Simulation summary

According to LDA, a two-dimensional (2D) nanosheet of NbSe2 (P6_3/mmc, no. 194) (number of layers: 5) has a calculated energy gap of 0.00 eV. When bulk NbSe2 (2H, P63/mmc) is measured, the band gap is 0 eV (a metal, no gap). According to r2SCAN+rVV10, a neutral nickel vacancy (V_Ni) (site 1 of 2) in CoNi4Si10 (Immm, no. 71) (30 atoms per supercell, pure elements as reference) (remark: doubtful: it includes the strain energy of another functional's geometry) has a ΔEf of 2.82 eV. According to rSCAN, In3Al5GaN9 (P31m, no. 157) (pair arrangement: intermediate) has a calculated largest spacing between adjacent energy levels near the Fermi level of 0.875 eV and a calculated energy of the lowest unoccupied state relative to the highest occupied state of 0.875 eV. At the r2SCAN level, a neutral cadmium vacancy (V_Cd) (site 2 of 2) in Cd2SnGeO6 (R3, no. 146) (40-site supercell) shows a calculated largest spacing between adjacent energy levels near the Fermi level of 1.626 eV and a calculated energy of the lowest unoccupied state relative to the highest occupied state of 0.033 eV. According to PBEsol, ZnSiO3 (C2/m, no. 12) has a me* of 0.40 m₀. According to LDA, TaTiS2Se2 (C2/m, no. 12) (remark: doubtful: it includes the strain energy of another functional's geometry) has an E_f of -1.16 eV/atom. According to PBEsol, GeSb (0 0 1) (Fm-3m, no. 225) (d_slab = 8.6 Å) has a surface energy of 0.43 J m⁻². At the r2SCAN level, Ru2FeSn (Fm-3m, no. 225) shows a net magnetic moment μ of 1.09 Bohr magnetons per atom. Experimentally, Ru2FeSn (Fm-3m) has a saturation moment per atom of 0.825 μB (Heusler, 77 K, in a field of 7 kOe). According to PBEsol, MoP (P-6m2) has a V/N of 14.2 Å^3/atom. Measurements on it find a volume of 14.35 Å³/atom (diffraction). At the r2SCAN+rVV10 level, Mg4Cd4S4Te3Se (Imm2) (remark: doubtful: it includes the strain energy of another functional's geometry) shows an E_f of -1.02 eV/atom. According to LAK, a neutral tin-on-carbon antisite (Sn_C) (site 2 of 3) in SnSi4C3Ge2 (P3m1, no. 156) (30-site supercell) has a mean density of states in a window of roughly ±0.4 eV centred on EF of 0.111 states/eV per atom. According to HSE06@PBE, a two-dimensional (2D) nanosheet of ReAg2Cl6 (R-3, no. 148) (number of layers: 2) has a VBM depth below vacuum of 7.21 eV. According to HSE06, MgHgZnTe3 (11-20) (P3m1, no. 156) (d_slab = 4.5 Å) has a calculated minimum direct energy gap of 2.821 eV. At the PBE level, RhCo (R-3m, no. 166) shows a mean density of states in a window of roughly ±0.4 eV centred on EF of 1.399 states/eV per atom, a spin polarization near the Fermi level of -30.69 % and a highest spin magnetic moment among all atomic sites of 1.940 μ_B. At the PET-MAD-S 1.6 (machine-learned potential) level, ordered Sn0.125Si0.375Ge0.5 (P-43m, no. 215) shows a V/N of 23.1 Å^3/atom. At the PBEsol level, ScIn3O6 (R3, no. 146) shows a static dielectric constant ε0 of 14.4. According to PBE, the (11-20) surface of HfSiC2 (R3m) (9.9 Å film) (remark: doubtful: it includes the strain energy of another functional's geometry) has a surface energy of 1.38 J m⁻². According to PBEsol, the (100) surface of In5As4Sb (I-4m2) (4.4 Å film) has a CBM depth below vacuum of 3.74 eV. According to RPBE, Mg2CdZnS4 (11-20) (P3m1, no. 156) (d_slab = 10.1 Å) has a VBM depth below vacuum of 5.93 eV. At the PBE level, an antimony dopant on a tellurium site (Sb_Te) in Li5GaN2Te (P4/mmm, no. 123) (sublattice concentration 1/4) (remark: doubtful) shows a net spin magnetization integrated over the cell of 0.166 μ_B and a highest spin magnetic moment among all atomic sites of 0.030 μ_B. According to r2SCAN, a neutral thorium vacancy (V_Th) in ThSc3As4 (Pm-3m, no. 221) (32-site supercell) has a mean density of states in a window of roughly ±0.4 eV centred on EF of 0.193 states/eV per atom. According to PBE, ordered Sc0.5In0.5N (10-10) (R-3m, no. 166) (d_slab = 3.8 Å) has a CBM depth below vacuum of 3.61 eV. According to PBE, a neutral magnesium-on-lead antisite (Mg_Pb) in MgYAuPb (I-4m2, no. 119) (biaxial ε∥ = -1% on (001), 32 atoms/cell) has a calculated energy of the lowest unoccupied state relative to the highest occupied state of 0.000 eV. According to PBE, CaMgH4 (0 0 1) (P2_1/m, no. 11) (d_slab = 12.0 Å) has a vertical distance between the film's topmost and bottommost nuclei of 11.14 Å and a separation of the closest pair of atoms of 1.881 Å. At the HSE03 level, a two-dimensional (2D) nanosheet of BiSbTe3 (C2/m, no. 12) (1L nanosheet) shows a CBM depth below vacuum of 4.22 eV. At the MACE-MPA-0 (machine-learned potential) level, BaCaTa2O6 (Fm-3m) shows a shear sound speed (polycrystalline) of 2.951 km s⁻¹ and a θD^el of 413.3 K. At the HSE03 level, a two-dimensional (2D) nanosheet of MnBiSbTe4 (R3m, no. 160) (number of layers: 2) shows a calculated energy gap of 0.64 eV. At the PBEsol level, ordered Mg0.125Zn0.875O (Fm-3m, no. 225) shows a ΔE_mix vs. Fm-3m ZnO and Fm-3m MgO of -2.249 meV per atom. According to PBE+D3, a neutral Te interstitial in Cd6Se5Te (R3) (24-atom cell) has a calculated energy of the lowest unoccupied state relative to the highest occupied state of 0.076 eV. According to WC, LaTaN2O (1 1 0) (Fmmm, no. 69) (d_slab = 11.2 Å) has a VBM depth below vacuum of 4.63 eV. At the r2SCAN level, a neutral Si vacancy (6-fold site) in TiReSi (P-62m) (27-atom cell, from the pure elements) shows a ΔEf of 4.67 eV. At the PBE+D3(BJ) level, a two-dimensional (2D) nanosheet of BiSb5Te9 (Cm, no. 8) (1L nanosheet) shows a me* of 0.10 m₀.